Calculated properties

Task: estimate the optB88-vdW result for LaB6 [Pm-3m] (+1.5% uniaxial strain along [001], other dimensions held).
Answer: calculated energy gap 0.00 eV

Q: What does PBE give for In2GaP3 [I-4m2]?
A: The VRH shear modulus G is 36.10 GPa, the VRH Young's modulus is 91.18 GPa, the C11 is 118.5 GPa, the C12 is 24.69 GPa and the C13 is 47.99 GPa.

Task: estimate the r2SCAN result for SrSnZr2O6 [P4/mmm].
Answer: density ρ 5.641 g/cm³, ⟨d_NN⟩ 2.242 Å, lattice parameter a 4.147 Å, cell length c 8.299 Å and mean distance d_avg of the 12 nearest atoms from the Sn site 2.954 Å

Task: estimate the HSE06 result for ordered Mg0.5Zn0.5Se [P3m1] ((0001) plane strained biaxially by +0.8%).
Answer: calculated lowest direct band-gap energy E_dir 2.578 eV

Task: estimate the GLLB-SC result for ordered Hf0.75Ti0.25S2 [P2/m].
Answer: harmonic mean of the directional hole effective masses 0.660 m_0

Task: estimate the LDA result for ordered Sn0.125Ge0.125Si0.75 [P-42m].
Answer: cell volume per atom 21.5 Å^3/atom

Q: What does rev-vdW-DF2 give for SnTe [Cmcm] (remark: doubtful)?
A: The average DOS within approximately ±0.2 eV of the Fermi level is 0.029 states/eV per atom.

Task: estimate the AM05 result for potassium cobalt trifluoride (KCoF3) [P4/mmm] (uniaxial strain ∥ [100]: -2%).
Answer: average DOS within approximately ±0.4 eV of the Fermi level 0.699 states/eV per atom, maximum local spin moment 2.620 Bohr magnetons, elastic strain energy 1.271 meV/atom and uniaxial stress σ (positive in tension) -2.069 GPa
As measured, unstrained KCoF3 (P4/mmm) has an ordered moment of 3.33 μB (powder, for Co, neutron diffraction).

Q: What does PET-MAD-S 1.6 (machine-learned potential) give for BaSrHgAs2 [P3m1]?
A: The cell volume per atom is 30.8 Å^3/atom.

Q: What does GW (G0W0@PBE) give for t-hafnia?
A: The calculated lowest direct band-gap energy E_dir is 6.278 eV.
In the lab, HfO2 (phase not stated) shows a smallest direct gap of 5.9 eV.

Q: What does SCC-DFTB (tight binding) give for fcc elemental silver?
A: The average DOS within approximately ±0.2 eV of the Fermi level is 0.338 states/eV per atom and the Fermi velocity averaged over the Fermi surface is 11.67 10⁵ m/s.

Task: estimate the r2SCAN result for Zr3GeO8 [Pmmm].
Answer: density ρ 6.225 g/cm³, ⟨d_NN⟩ 2.128 Å, lattice parameter a 3.572 Å, cell parameter along the b axis 5.023 Å, cell length c 7.052 Å and mean distance d_avg of the 8 nearest atoms from the Ge site 2.106 Å